Calculations on Au [Im-3m] with GGA-PBEsol yield a mean atomic volume of 17 A^3/atom. In experiments on Au (Fm-3m), the volume is 16.88 Å³/atom (293 K, diffraction).

With N12, we obtain for Nb4Co4InGa [Pmc21] (2 + 2 superlattice) (remark: doubtful: it includes the strain energy of another functional's geometry) an E_f of -0.3 eV atom⁻¹.

With HSE06, we obtain for tetragonal AgGaS2 a theoretical electronic band gap of 2.1 eV. As measured, AgGaS2 (I-42d) has a band gap of 2.73 eV (direct).

Calculations on PbCu2O3 [Pmmn] with LAK (remark: doubtful: it includes the strain energy of another functional's geometry) yield an E_f of -1.0 eV atom⁻¹.

With SevenNet-0 (machine-learned potential), we obtain for Sc6SiGeS4 [Pmmn] (2 + 2 superlattice) a bulk modulus B_0 of 83 GPa.

With GGA-PBEsol, we obtain for Mg2Cd4AlGa [C2/m] (2 + 2 superlattice) a mean atomic volume of 20 A^3/atom.

Calculations on Pd2Te [P63/mmc] with PET-MAD-S 1.6 (machine-learned potential) yield a mean atomic volume of 20 A^3/atom.

With GGA-PBEsol, we obtain for Pb2CdS3 [Immm] an E_f of -0.5 eV atom⁻¹.

With PET-OMAD-S (machine-learned potential), we obtain for Zr6CN [P312] a bulk modulus B_0 of 123 GPa.

With GGA-PBEsol, we obtain for CdSiP2 [I-42d] a hole conductivity effective mass (directional harmonic mean) of 0.263 m₀. Experiment gives it a hole mass of 0.7 m_e (chalcopyrite).

Calculations on Ni2CuPb [Pmmn] with vdW-DF2 yield a density of electronic states g(E) within roughly 0.4 eV on either side of the Fermi level of 0.568 states/eV per atom.

Calculations on wurtzite AlN [P63mc] with DD-RSH-CAM yield a theoretical electronic band gap of 6.4 eV. In experiments on it, the band gap is 6.2 eV (adamantine, 300 K).

Calculations on Sr2MgGa7 [P-4m2] with PET-OMat-S (machine-learned potential) yield a bulk modulus B_0 of 44 GPa.

With PET-OMat-S (machine-learned potential), we obtain for Ta2AsP [Imm2] (1 + 1 superlattice) an isotropic shear modulus μ (Hill approximation) of 105.4 GPa, a Young's modulus (Voigt–Reuss–Hill average) of 266.9 GPa, a frequency of the highest optical mode at Γ in the computed cell of 376.6 cm^-1, a Poisson's ratio (Hill) of 0.266, a polycrystalline P-wave velocity of 5.339 km/s and a transverse acoustic velocity v_T in polycrystalline form of 3.014 km/s.

With r2SCAN+SOC, we obtain for Ca4Mg3Cd [Im-3m] a theoretical electronic band gap of 0.0 eV.

With AK13, we obtain for Mg2SnSiN4 [Cm] (1 + 1 superlattice) an effective mass of electrons of 0.34 m₀.